DFT results

rhombohedral Cd₃Ni₄O₈ (space group R3̄m, no. 166) | DFT (r2SCAN) | volume: 11.2 Å³ per atom
monoclinic Li₂WCl₆ (space group C2/m, no. 12) | r2SCAN+rVV10 | volume: 22.1 Å³ per atom
LiMn3O4 (space group Immm) | r2SCAN+U | volume: 10.1 Å³ per atom
T′-La₄Ni₃O₈ | r2SCAN+rVV10 | volume: 13.5 Å³ per atom [experiment: volume = 13.72 Å³/atom (diffraction)]
cubic YbPt (space group Pm3̄m, no. 221) | DFT (PBE) | volume: 21.0 Å³ per atom [experiment: YbPt (Pnma): volume = 20.63 Å³/atom (diffraction)]
cubic Lu₂PdZn (space group Fm3̄m, no. 225) | DFT (r2SCAN) | volume: 20.3 Å³ per atom
Ruddlesden–Popper Cs₂SnI₄ | r2SCAN+rVV10 | volume: 50.8 Å³ per atom
Mo6Co7 (space group R-3m) | DFT (r2SCAN) | volume: 12.8 Å³ per atom [experiment: volume = 12.90 Å³/atom (diffraction)]
hexagonal WN (space group P6̄m2, no. 187) | DFT (r2SCAN) | volume: 10.2 Å³ per atom [experiment: volume = 10.23 Å³/atom (diffraction)]
hexagonal ordered Ba₀.₅Sr₀.₅Te (space group P6₃/mmc, no. 194) | DFT (PBE) | volume: 40.8 Å³ per atom
Ruddlesden–Popper Ba₃Zr₂O₇ | DFT (r2SCAN) | volume: 16.1 Å³ per atom
orthorhombic K₂Fe₃S₄ (space group Ibam, no. 72) | DFT (r2SCAN) | volume: 21.4 Å³ per atom
H4POBr (space group P1) | r2SCAN+D4 | volume: 14.6 Å³ per atom
orthorhombic Sr₂Ga₃ (space group Cmcm, no. 63) | DFT (r2SCAN) | volume: 27.9 Å³ per atom
CdI2-type VI₂ (space group P3̄m1, no. 164) | DFT (r2SCAN) | volume: 34.1 Å³ per atom
Fe3Pb (space group Pm-3m) | DFT (r2SCAN) | volume: 14.8 Å³ per atom
cubic Rb₂NaSbCl₆ (space group Fm3̄m, no. 225) | r2SCAN+rVV10 | volume: 29.6 Å³ per atom
cubic CsAg (space group Fm3̄m, no. 225) | DFT (r2SCAN) | volume: 54.9 Å³ per atom
monoclinic (P₄)(NH₃) (space group Cm, no. 8) | r2SCAN+D4 | volume: 19.3 Å³ per atom
tetragonal RbBe₂PS (space group I4mm, no. 107) | DFT (r2SCAN) | volume: 18.8 Å³ per atom
tetragonal double perovskite Sr₂CaWO₆ | DFT (r2SCAN) | volume: 13.8 Å³ per atom [experiment: Sr2CaWO6 (P21/c): volume = 13.84 Å³/atom (293 K, diffraction)]
tetragonal BaOs₂Ir₄P₂ (space group I4/mmm, no. 139), no spin | DFT (r2SCAN) | volume: 17.3 Å³ per atom
cubic MgTe (space group Pm3̄n, no. 223) | HSEsol | volume: 41.1 Å³ per atom [experiment: MgTe (P63mc): volume = 32.42 Å³/atom (diffraction)]
triclinic Cs₃SbS₂F₄ (space group P1, no. 1) | DFT (r2SCAN) | volume: 27.7 Å³ per atom